DFT results

Calculations on a neutral vanadium-site vacancy (6-fold site) in V9W4 [R-3m, rhombohedral] (52-atom cell, V-rich) with PET-MAD-S 1.6 (machine-learned potential) yield a formation enthalpy of 2.20 eV.
With SevenNet-0 (machine-learned potential), we obtain for a Ta-for-Ti substitution (site 1 of 5) in TiAl [P3m1, trigonal] (1 in 20) an energy of substitution of 0.23 eV.
Calculations on a sheet of Ta2NiS4 [P-3m1] (1 layer) with PBEsol+SOC yield a net magnetization of 0.07 Bohr magnetons per atom.
Calculations on a Cl-for-F substitution (site 1 of 2) in Rb3SbF6 [R3, rhombohedral] (1 in 24) with PBEsol yield a ⟨dNN⟩ at the dopant site of 2.949 Å and a volumetric strain based on volume per atom of 3.664 %.
With PBEsol, we obtain for HfZr3Ni4Ga2Sb2 [C2, monoclinic] a volume per atom of 17.6 Å³/atom.
Calculations on the (11-20) surface of RbK5P2 [P3m1] (5.7 Å film) with HSE06 yield an E_surf of 0.16 J m⁻².
With LDA, we obtain for a Re-for-Hf substitution in hexagonal HfB2 (1 in 8) an electronic DOS in a window of about ±0.4 eV centered on the Fermi energy of 0.183 states/eV per atom.
Calculations on a (001)-cut slab of Fe3Co4 (about 10 Å thick ({100} on the underlying cubic axes), with Pd for the outermost Co) with LDA yield a workfunction of 5.28 eV.
Calculations on a (0001)-oriented ZrCu3 surface [P63/mmc, hexagonal] (8.4 Å film) with GAM (remark: doubtful: it includes the strain energy of another functional's geometry) yield an E_surf of 1.69 J m⁻².
Calculations on a freestanding sheet of Pt3NiO8 [R-3m, rhombohedral] (2 layers) with r²SCAN+rVV10 yield a cleaving energy of 0.44 J m⁻².
With r2SCAN, we obtain for a neutral Si-site vacancy (site 1 of 3) in Si3CGe2 [Cm, monoclinic] (36-atom cell) an electronic DOS in a window of about ±0.4 eV centered on the Fermi energy of 0.172 states/eV per atom.
With r2SCAN, we obtain for a Pd-for-Si substitution in In2Si2O7 [Fd-3m, cubic] (1 in 8) a calculated largest spacing between adjacent energy levels near the Fermi level of 2.630 eV and a calculated HOMO-LUMO gap of 2.630 eV.
Calculations on BaSrYTaO6 [I-4] with r2SCAN (remark: doubtful) yield a hole eff. mass (directional harmonic avg.) of 3.105 mₑ.
With r2SCAN, we obtain for a Cr-for-vanadium substitution in VPt9Pd2 [P4/mmm, tetragonal] (1 in 4) an electronic DOS in a window of about ±0.4 eV centered on the Fermi energy of 1.216 states/eV per atom, a spin polarisation near the Fermi level of 15.09 % and a largest local spin magnetic moment μ_spin of 3.189 μ_B.
With HSE06, we obtain for Ge2Si [P21, monoclinic] an enthalpy of formation of 0.18 eV atom⁻¹.
Calculations on Li2PdI6 [P-31m, trigonal] with mBEEF yield a calculated lowest direct bandgap of 1.224 eV.
With r²SCAN+SOC, we obtain for a Pb-for-In substitution (site 1 of 2) in Ca2In3 [Fdd2, orthorhombic] (1 in 18) (remark: doubtful: it includes the strain energy of another functional's geometry) an energy of substitution of -0.02 eV.
Calculations on a (100)-oriented SrScSb surface [P4/nmm, tetragonal] (11.3 Å film) with PET-OMat-S (machine-learned potential) yield an E_surf of 0.64 J m⁻².
With r²SCAN+SOC, we obtain for a (001) film of Ti2Rh3 (about 8 Å thick, with Co for the outermost Rh) (remark: doubtful) a net magnetization of 0.20 Bohr magnetons per atom.
Calculations on an Al-for-In substitution (site 1 of 2) in ordered In0.5Ga0.5As [Pmm2, orthorhombic] (1 in 6) with vdW-DF2 yield an energy of substitution of -0.88 eV.
With OFR2, we obtain for Mg substituting for Sc in NiAs-type ScTe [P63/mmc] (25% Mg) an electronic DOS in a window of about ±0.4 eV centered on the Fermi energy of 0.684 states/eV per atom.
With r²SCAN+SOC, we obtain for an As-for-Ge substitution (site 6 of 8) in SnGe2 [Cm, monoclinic] (1 in 24) an electronic DOS in a window of about ±0.4 eV centered on the Fermi energy of 0.161 states/eV per atom.
With HSEsol, we obtain for a (100)-oriented LaMnFeSi2 surface [I-4m2, tetragonal] (5.9 Å film) (remark: doubtful: it includes the strain energy of another functional's geometry) an E_surf of 1.77 J m⁻².
Calculations on a neutral Br-site vacancy (4-fold site) in Li2FeBr4 [Cmmm, orthorhombic] (28-atom cell) with optPBE-vdW yield a calculated largest spacing between adjacent energy levels near the Fermi level of 0.604 eV and a calculated HOMO-LUMO gap of 0.000 eV.
With HSE06, we obtain for Ti substituting for Ta (next to 6 Al and 6 Ta) in Ta2Al [I41/amd] (1 in 16) an energy of substitution of -0.21 eV.
With r2SCAN, we obtain for a (11-20)-oriented Zr2S surface [P-3m1, trigonal] (7.0 Å film) an average nearest-neighbor distance ⟨dNN⟩ of 2.534 Å, an extent of the slab's atomic coordinates along the surface normal of 5.840 Å and a minimum interatomic distance of 2.495 Å.
Calculations on Re2Al [I4/mmm, tetragonal] with SOGGA yield a volume per atom of 14.0 Å³/atom.
With r2SCAN, we obtain for CoAuCuSn3 [P-3m1, trigonal] an enthalpy of formation of -0.01 eV atom⁻¹.
Calculations on an In-for-Ge substitution in Bi2Ge3O9 [P63/m, hexagonal] (1 in 6) with r2SCAN yield an energy of substitution of 2.87 eV.
As measured, Sb2SeTe2 (R-3m) has a band gap of 0.34 eV (296 K, optical transmission). Calculations on tetradymite-type Sb2SeTe2 with LDA yield a calculated HOMO-LUMO gap of 0.028 eV and a calculated largest spacing between adjacent energy levels near the Fermi level of 0.203 eV.
Calculations on a neutral W vacancy (site 1 of 8) in W11Mo5 [Pm] (32-atom cell, W-rich) with r²SCAN+D3(BJ)-ATM (remark: doubtful) yield a formation enthalpy of 3.69 eV.
Calculations on HgSb2S2Cl2 [C2/m] with HSE06 (remark: doubtful: it relaxed to a cell whose proportions differ from the given one's by over 8%) yield a volume per atom of 30.8 Å³/atom.